DFT results

MgFeInS4 in P3m1
functional: DFT-r2SCAN
net magnetic moment μ: 0.00 μB per atom

AlGeMoO$_6$ in No. 65
functional: r2SCAN+U
ρ: 5.54 g/cc

chalcopyrite AGS
functional: DFT-HSE06
calculated E$_g$^dir: 2.28 eV
measured: band gap = 2.7 eV (77 K, photoluminescence excitation)

2H beta-gallium monoselenide
functional: r2SCAN+rVV10
ρ: 5.02 g/cc
formation energy with respect to competing phases: -90 meV per atom
atomisation energy per atom: 3.54 eV atom⁻¹
measured: density = 5.03 g/cm³ (hexagonal)

C14 NbMn$_2$, spin-paired calculation
functional: DFT-r2SCAN
ρ: 8.69 g/cc
atomisation energy per atom: 4.15 eV atom⁻¹
Fermi-level density of states: 1.52 per eV per atom

CuNiWS4 in P-42c
functional: DFT-r2SCAN
heat of formation: -0.54 eV atom⁻¹

NaLi3Cl4 in Pm-3m
functional: DFT-PBE
heat of formation: -1.82 eV atom⁻¹

LaTa$_4$B$_4$C in No. 59
functional: DFT-PBE
ρ: 11.69 g/cc
formation energy with respect to competing phases: 84 meV per atom
atomisation energy per atom: 7.58 eV atom⁻¹
Fermi-level density of states: 0.34 per eV per atom

mullite-type Bi$_2$Fe$_2$Al$_2$O$_9$
functional: r2SCAN+U
heat of formation: -2.15 eV atom⁻¹

LiFeO2 in Pmc21, double counting: following, kelvin: 600
functional: PBEsol+DMFT at 600 K
magnetic-ion PDOS normalized to the total DOS at the poorer DMFT gap edge (0 when the gap is absent or determined by a wide band): 45 %

RbBiW2O8 in C2/c
functional: r2SCANh
calculated E$_g$^dir: 3.94 eV
calculated band-gap energy (incl. SOC): 3.55 eV
ρ: 7.88 g/cc
formation energy with respect to competing phases: -13 meV per atom

Cs$_2$BeSiO$_4$ in No. 36
functional: r2SCAN+rVV10
K$_0$: 48 GPa

PbLa2I2 in R-3m
functional: DFT-HSE06
calculated E$_g$: 0.49 eV

RbCu$_3$O$_2$ in No. 164
functional: DFT-PBE
heat of formation: -0.71 eV atom⁻¹

Sc$_2$OsGa in No. 123
functional: DFT-r2SCAN
ρ: 8.27 g/cc
atomisation energy per atom: 5.40 eV atom⁻¹
Fermi-level density of states: 0.334 per eV per atom

BaYCuS3 in Cmcm
functional: DFT-PBE
net magnetic moment μ: 0.00 μB per atom

Ba2FeO4 in Cmce
functional: PBEsol+U
remark: without LO-TO splitting
highest-frequency Γ mode without LO–TO splitting: 559 cm-1

Rb$_2$CoO$_3$ in No. 12
functional: r2SCAN+rVV10
formation energy with respect to competing phases: 29 meV per atom

CrSeO$_4$ in No. 6
functional: DFT-r2SCAN
ρ: 4.40 g/cc
formation energy with respect to competing phases: 233 meV per atom
atomisation energy per atom: 4.12 eV atom⁻¹

Ac$_4$Cu$_3$IrO$_{12}$ in No. 12
functional: DFT-r2SCAN
maximum local magnetic moment: 0.81 μB
net magnetization: 0.18 T
abs((N_↑ − N_↓)/(N_↑ + N_↓)) at E$_F$: 99 %

CaLa$_2$Al in No. 63
functional: DFT-r2SCAN
heat of formation: -0.06 eV atom⁻¹

MnCrO$_3$ in No. 9
functional: r2SCAN+rVV10
volume: 9.8 Å³/atom

Be5CN2 in I-4m2
functional: DFT-PBE
volume: 6.9 Å³/atom

NaLiZnS$_2$ in No. 156
functional: r2SCANh
calculated E$_g$^dir: 3.12 eV
ρ: 2.91 g/cc
formation energy with respect to competing phases: -14 meV per atom
measured: NaLiZnS2 (P-3m1): density = 2.885 g/cm³ (calculated from X-ray cell); NaLiZnS2 (alloy, P-3m1): band gap = 3.41 eV (UV-Vis transmission)